We ran SevenNet-l3i5 (machine-learned potential) on Hg<sub>4</sub>MgSeTe<sub>4</sub> (space group I-4) (remark: without LO-TO splitting) and found that its top zone-centre optical mode is 230 cm-1. Experimentally, AlAs (zinc blende, F-43m) has a highest zone-centre phonon of 363 cm⁻¹ (Raman). We ran PBEsol on wurtzite AlAs (space group P6<sub>3</sub>mc) (remark: without LO-TO splitting) and found that its top zone-centre optical mode is 357 cm-1. When InBi (space group P4/nmm) (-1.2% uniaxial deformation along [001]) is calculated with PBE (remark: without LO-TO splitting), the top zone-centre optical mode is 114 cm-1. When PbHgSTe (space group Pmm2) is calculated with PET-OMAD-S (machine-learned potential) (remark: without LO-TO splitting), the top zone-centre optical mode is 239 cm-1. We ran MACE-MPA-0 (machine-learned potential) on BaAl<sub>2</sub>ZrO<sub>6</sub> (space group P4/mmm) (remark: without LO-TO splitting) and found that its top zone-centre optical mode is 831 cm-1. When HgTe (zinc blende, F-43m) is measured, the highest zone-centre phonon is 116 cm⁻¹ (film, 1.5 K, resonant Raman scattering). We ran PET-OMat-S+D3(BJ) (machine-learned potential) on HgTe (space group P3<sub>2</sub>21) ((0001) plane strained biaxially by -1%) (remark: without LO-TO splitting) and found that its top zone-centre optical mode is 167 cm-1. Experiment gives CuInO2 (R-3m) a highest zone-centre phonon of 678 cm⁻¹ (3-layer polytype, powder, Raman). We ran r2SCAN on delafossite CuInO2 (space group R-3m) (remark: without LO-TO splitting) and found that its top zone-centre optical mode is 669 cm-1. When ScB<sub>2</sub> (space group P6/mmm) (lattice parameters set to YB<sub>2</sub> values) is calculated with PBEsol (remark: without LO-TO splitting), the top zone-centre optical mode is 591 cm-1. In experiments on InN (F-43m), the highest zone-centre phonon is 457 cm⁻¹ (film, Raman scattering). We ran PET-MAD-S 1.6 (machine-learned potential) on wurtzite InN (space group P6<sub>3</sub>mc) (remark: without LO-TO splitting) and found that its top zone-centre optical mode is 572 cm-1. When γ-P<sub>3</sub>N<sub>5</sub> (space group Imm2) ((001) plane strained biaxially by +2.4%) is calculated with PBEsol (remark: without LO-TO splitting), the top zone-centre optical mode is 1142 cm-1. As measured, Sb2Te3 (R-3m) has a highest zone-centre phonon of 165 cm⁻¹ (rhombohedral, Raman spectroscopy). We ran SevenNet-0+D3(BJ) (machine-learned potential) on Sb<sub>2</sub>Te<sub>3</sub> (space group R-3m) (remark: without LO-TO splitting) and found that its top zone-centre optical mode is 168 cm-1. When hcp Zr ((10-10) plane strained biaxially by +2%) is calculated with PBE (remark: without LO-TO splitting), the top zone-centre optical mode is 132 cm-1. We ran PBEsol on Ca<sub>2</sub>TiSnO<sub>6</sub> (space group P4/mmm) (remark: without LO-TO splitting) and found that its top zone-centre optical mode is 826 cm-1. We ran MACE-MPA-0 (machine-learned potential) on RhAl2 (space group P4/mmm) (remark: without LO-TO splitting) and found that its top zone-centre optical mode is 341 cm-1. As measured, unstrained Te (P3121) has a highest zone-centre phonon of 141.2 cm⁻¹ (powder, Raman). We ran r2SCAN+D3(BJ)-ATM on Te-I ((0001) plane strained biaxially by +2.4%) (remark: without LO-TO splitting) and found that its top zone-centre optical mode is 144 cm-1. Experiment gives unstrained PbTiO3 (tetragonal, P4mm) a highest zone-centre phonon of 794 cm⁻¹ (single crystal, A1(LO3) mode, Raman). We ran SevenNet-l3i5 (machine-learned potential) on PbTiO<sub>3</sub> (space group Amm2) ((001) plane strained biaxially by -0.75%) (remark: without LO-TO splitting) and found that its top zone-centre optical mode is 596 cm-1.